DFT results

When MgCdTe₂ (R3m) is calculated with PBE+D3(BJ), the density is 4.764 g/cm³, the mean distance to the nearest neighbour is 2.782 Å, the lattice constant a is 4.489 Å, the lattice constant c is 23.48 Å and the mean distance from the Mg site to its 4 nearest neighbours is 2.893 Å.
We ran PBEsol on Pd₄GeSi₃ (P2₁/m) and found that its density is 8.134 g/cm³, its mean distance to the nearest neighbour is 2.445 Å, its lattice constant a is 8.307 Å, its lattice constant b is 3.454 Å, its lattice constant c is 8.324 Å and its β of the conventional cell is 95.07 °.
When PtCd₂ (Fm3̄m) is calculated with PBE, the density is 10.45 g/cm³, the mean distance to the nearest neighbour is 2.788 Å, the lattice constant a is 6.439 Å and the mean distance from the Cd site to its 4 nearest neighbours is 2.788 Å.
When NaGaTe2 (I4/mcm) is calculated with PBEsol, the density is 5.230 g/cm³, the mean distance to the nearest neighbour is 2.832 Å, the lattice constant a is 8.093 Å, the lattice constant c is 6.747 Å and the mean distance from the Ga site to its 4 nearest neighbours is 2.652 Å. Experimentally, it has a = 8.22 Å.
When Ba₂ZrSnO₆ (P4/mmm) is calculated with r2SCAN, the density is 6.639 g/cm³, the mean distance to the nearest neighbour is 2.246 Å, the lattice constant a is 4.182 Å, the lattice constant c is 8.302 Å and the mean distance from the Zr site to its 6 nearest neighbours is 2.094 Å.
When TiGe (P4/nmm) is calculated with PBE, the density is 6.013 g/cm³, the mean distance to the nearest neighbour is 2.579 Å, the lattice constant a is 3.551 Å, the lattice constant c is 5.279 Å and the mean distance from the Ge site to its 9 nearest neighbours is 2.798 Å. As measured, TiGe (orthorhombic, Pmm2) has a density of 5.86 g/cm³.
We ran PBE on Sc₃InN₄ (I4/mmm) and found that its density is 5.339 g/cm³, its mean distance to the nearest neighbour is 2.249 Å, its lattice constant a is 4.558 Å, its lattice constant c is 9.153 Å and its mean distance from the In site to its 6 nearest neighbours is 2.312 Å.
We ran PBEsol on CsCl-type RhFe and found that its density is 10.12 g/cm³, its mean distance to the nearest neighbour is 2.567 Å, its lattice constant a is 2.964 Å and its mean distance from the Fe site to its 8 nearest neighbours is 2.567 Å. Measurements on RhFe (Pm-3m) find a = 2.99 Å (B2).
When Sr₂TiNbO₆ (P4/mmm) is calculated with r2SCAN, the density is 5.429 g/cm³, the mean distance to the nearest neighbour is 2.150 Å, the lattice constant a is 5.620 Å, the lattice constant c is 3.989 Å and the mean distance from the Nb site to its 6 nearest neighbours is 1.994 Å.
When Zn₂ScAl₃O₈ (R3̄m) is calculated with PBEsol, the density is 4.549 g/cm³, the mean distance to the nearest neighbour is 1.939 Å, the lattice constant a is 5.772 Å, the lattice constant c is 14.60 Å and the mean distance from the Sc site to its 6 nearest neighbours is 2.064 Å.
We ran PBE+D3(BJ) on AlB₂P₃ (P3̄m1) and found that its density is 2.587 g/cm³, its mean distance to the nearest neighbour is 2.006 Å, its lattice constant a is 3.227 Å, its lattice constant c is 20.15 Å and its mean distance from the P site to its 3 nearest neighbours is 2.035 Å.
When diamond-cubic Ge is calculated with PBEsol (remark: doubtful), the density is 5.281 g/cm³. Experimentally, it has a density of 5.32 g/cm³ (α).
When HfTaN (Pm) is calculated with r2SCAN, the density is 14.62 g/cm³, the mean distance to the nearest neighbour is 2.182 Å, the lattice constant a is 5.558 Å, the lattice constant b is 3.074 Å, the lattice constant c is 9.930 Å and the β of the conventional cell is 90.20 °.
We ran PBEsol on Ti₂S₃Te (R3̄m) and found that its density is 4.356 g/cm³, its mean distance to the nearest neighbour is 2.464 Å, its lattice constant a is 7.136 Å, its lattice constant c is 16.57 Å and its mean distance from the Ti site to its 6 nearest neighbours is 2.493 Å.
When Re₂Se₄Cl₅ (P1) is calculated with r2SCAN+rVV10, the density is 4.803 g/cm³, the mean distance to the nearest neighbour is 2.249 Å, the lattice constant a is 6.235 Å, the lattice constant b is 6.445 Å, the lattice constant c is 7.727 Å and the mean distance from the Se site to its first shell of neighbours is 2.222 Å.
When SbAsNb₂O₈ (P1) is calculated with PBEsol, the density is 5.456 g/cm³, the mean distance to the nearest neighbour is 1.901 Å, the lattice constant a is 5.166 Å, the lattice constant b is 5.501 Å, the lattice constant c is 5.528 Å and the mean distance from the Nb site to its 6 nearest neighbours is 2.008 Å.